Calculated properties

monoclinic C16H28CuN2O2 [C2/c] was studied in LDA+U, where its magnetic moment equals 0.02 Bohr magnetons per atom.
Within r²SCAN, orthorhombic TiNbCr2N4 [Pmm2] (at 4.5 GPa) is found to have a magnetic moment of 0.52 Bohr magnetons per atom.
tetragonal Ni4Se [I-42m] (on the lattice of Pd4Se) was studied in GGA-PBEsol, where its magnetic moment equals 0.31 Bohr magnetons per atom.
cubic HfFeCd4 [F-43m] was studied in HISS (remark: not the ground state), where its magnetic moment equals 0.25 Bohr magnetons per atom.
Within GGA-PBEsol, tetragonal MnIr4Ge6 [I-42m] (on the lattice of MnCo4Ge6) is found to have a magnetic moment of 0.38 Bohr magnetons per atom.
Within HISS, L10 PtMn (+2.25% uniaxial strain along [100]) is found to have a magnetic moment of 0.00 Bohr magnetons per atom.
Within PBEsol+SOC, MnNi5 [P-62m] is found to have a magnetic moment of 0.96 Bohr magnetons per atom.
hcp Gd [P6_3/mmc] was studied in r2SCAN+SOC, where its magnetic moment equals 7.90 Bohr magnetons per atom. When it is measured, the saturation moment per atom is 7.63 μB (low-temperature saturation magnetization).
trigonal Co6NiGe4 [P3m1] was studied in MVS, where its magnetic moment equals 0.60 Bohr magnetons per atom.
orthorhombic MnFe3PtNi [Pmm2] (at 2.5 GPa) was studied in SOGGA (remark: doubtful), where its magnetic moment equals 0.94 Bohr magnetons per atom.
Within rev-vdW-DF2, NiO [I4/mmm] (spins up-up-down) is found to have a magnetic moment of 0.33 Bohr magnetons per atom.
trigonal HfVS2Se2 [P-3m1] (on the lattice of HfTaS2Se2) was studied in DFT-LDA, where its magnetic moment equals 0.13 Bohr magnetons per atom.
cubic MnHg3Se4 [P-43m] (spins alternating (110) planes) was studied in HSE, where its magnetic moment equals 0.00 Bohr magnetons per atom.
orthorhombic La4CoPdN4 [Cmmm] was studied in PBEsol+SOC, where its magnetic moment equals 0.15 Bohr magnetons per atom.
rhombohedral Nb4Mo2Co7 [R3m] was studied in BEEF-vdW, where its magnetic moment equals 0.12 Bohr magnetons per atom.
Within r²SCAN, tetragonal MnPd3Ni12 [P4/mmm] is found to have a magnetic moment of 0.86 Bohr magnetons per atom.
Within DFT-LDA, TiMnCo4 [F-43m] (+3% biaxial strain in the (001) plane) is found to have a magnetic moment of 1.22 Bohr magnetons per atom.
Within MS1, TaFeAs [P-62m] (remark: doubtful: it relaxed to a cell whose proportions differ from the given one's by over 8%) is found to have a magnetic moment of 0.62 Bohr magnetons per atom.
Within HSE, trigonal Rh5Mn [P-3m1] is found to have a magnetic moment of 0.65 Bohr magnetons per atom.
Within DFT-LDA, tetragonal HfTa2Fe3 [P4/mmm] is found to have a magnetic moment of 0.30 Bohr magnetons per atom.
MoFe4Au [F-43m] (+2% biaxial strain in the (001) plane) was studied in r2SCAN+SOC (remark: doubtful: the result may owe much to the strain of another method's geometry), where its magnetic moment equals 1.28 Bohr magnetons per atom.
Within GGA-PBEsol, FeCo9Pt2 [P3m1] is found to have a magnetic moment of 1.49 Bohr magnetons per atom.
cubic SrMnIn3 [Pm-3m] (-1% uniaxial strain along [001]) was studied in HLE16, where its magnetic moment equals 0.00 Bohr magnetons per atom.
Within r2SCAN+rVV10, tetragonal Ac2CrAlO6 [P4/mmm] (remark: not the ground state) is found to have a magnetic moment of 0.30 Bohr magnetons per atom.